Simulation summary

aluminum nitride [P-6m2]
functional: r2SCAN+rVV10
mean atomic volume: 11.8 Å³/atom
measured: AlN (P63mc): volume 10.43 Å³/atom (diffraction)

molybdenum phosphide [Fm-3m]
functional: PET-OMat-S (machine-learned potential)
mean atomic volume: 15.2 Å³/atom
measured: MoP (P-6m2): volume 14.35 Å³/atom (diffraction)

GeSiO4 [R-3m]
functional: rigid-ion Morse (force field)
mean atomic volume: 18.9 Å³/atom

BaCaSb4O12 [P-31m], biaxially strained by -0.8% in the (0001) plane
functional: GGA-PBEsol
mean atomic volume: 14.5 Å³/atom

MnBi [P63/mmc], +1.2% biaxial strain in the (0001) plane
functional: GGA-PBEsol
mean atomic volume: 21.9 Å³/atom
measured: unstrained MnBi (P63/mmc): volume 24.50 Å³/atom (diffraction)

CuGaBr4 [C2/m], uniaxially strained by +1% along [010]
functional: SevenNet-l3i5+D3(BJ) (machine-learned potential)
mean atomic volume: 24.9 Å³/atom

La2FeAlO6 [R-3], biaxially strained by -1.5% in the (0001) plane
functional: GGA-PBEsol
mean atomic volume: 10.6 Å³/atom

Cd2SSe [C2/m], -0.75% biaxial strain in the (100) plane
functional: PET-OMat-S (machine-learned potential)
mean atomic volume: 22.1 Å³/atom

Ga2PAs [Cm]
functional: PET-OMat-S (machine-learned potential)
mean atomic volume: 22.3 Å³/atom

Sr3CoIrO6 [R-3c]
functional: GGA-PBEsol
mean atomic volume: 13.2 Å³/atom

NaLiTi2O4 [C2/m], biaxially strained by +1% in the (001) plane
functional: GGA-PBEsol
mean atomic volume: 9.9 Å³/atom

Th2P2SeS [P21/m], at 3 GPa
functional: GGA-PBEsol
mean atomic volume: 21.0 Å³/atom

ZrTiH2 [Pmmm], uniaxially strained by +2% along [010]
functional: SevenNet-0 (machine-learned potential)
mean atomic volume: 11.6 Å³/atom

Pb3Zr2TiO9 [Pm]
functional: MACE-MPA-0+D3(BJ) (machine-learned potential)
mean atomic volume: 14.3 Å³/atom

MgZn2O3 [Imm2], uniaxially strained by -2% along [010]
functional: GGA-PBE
mean atomic volume: 12.2 Å³/atom

ScSbSe3 [R3m], 8 GPa
functional: PET-MAD-S 1.6 (machine-learned potential)
mean atomic volume: 22.1 Å³/atom